Calculated properties

According to DFT-LDA, Sn2GeSi7 (Imm2, orthorhombic) has an energy of formation of 0.10 eV per atom.

According to DFT (PBEsol), Pb3STe2 (Cmmm) has an energy relative to the I4/mmm order of 13.87 meV/atom.

According to MACE-MPA-0 (machine-learned potential), La2ZnSnO6 (P4/mmm, tetragonal) has an energy of formation of -2.50 eV per atom.

At the PBEsol+U level, LiTi2O4 spinel (+4.5% (001) biaxial strain, out-of-plane dimension fixed) shows a density of states within about 0.4 eV of the Fermi level of 0.334 states/eV per atom.

At the HSE06@PBE level, AlB2N3 (P63mc, hexagonal) ((0001)-plane biaxial strain: +1%) shows a calculated smallest direct gap of 6.668 eV.

At the BLYP level, GaAlP2 (P3m1, trigonal) (ε_[0001] = -0.8%, uniaxial) shows a hole mass (harmonic mean over directions) of 0.298 m_e.

According to SevenNet-0 (machine-learned potential), Zn2SeTe (Pmn21, orthorhombic) has a bulk modulus of 48 GPa.

According to SevenNet-0 (machine-learned potential), ScInN2 (R-3m, rhombohedral) has an elastic constant C44 of 64.29 GPa.

According to PET-OMAD-S (machine-learned potential), WMoO6 (P4/mmm) (remark: without LO-TO splitting) has a top optical phonon of 974 cm⁻¹.

At the PET-MAD-S 1.6 (machine-learned potential) level, alpha-Ta5Si3 (I4/mcm, tetragonal) ((110)-plane biaxial strain: +1%) shows a volume of 16.0 Å³ per atom. In experiments on unstrained Ta5Si3 (I4/mcm), the volume is 15.44 Å³/atom (diffraction).

According to WC, Ba2TiSnO6 (P4/mmm, tetragonal) (remark: doubtful: it includes the strain energy of another functional's geometry) has an energy of formation of -2.74 eV per atom.

At the DFT (PBEsol) level, α-quartz SiO2 shows an energy relative to the P1 structure of -31.64 meV/atom.

According to MACE-MPA-0 (machine-learned potential), PbSi2C3 (P3m1, trigonal) has an elastic constant C44 of 69.74 GPa.

According to optB86b-vdW, cubic K2ReBr6 (+2% (111) biaxial strain, out-of-plane dimension fixed) (remark: not the ground state) has a net moment of 0.33 μB per atom.

At the DFT (PBEsol) level, AuInCr4Se8 (F-43m, cubic) shows a volume of 21.4 Å³ per atom.

According to PBE+U, CdVAsO6 (P-1) has a calculated band gap of 1.58 eV.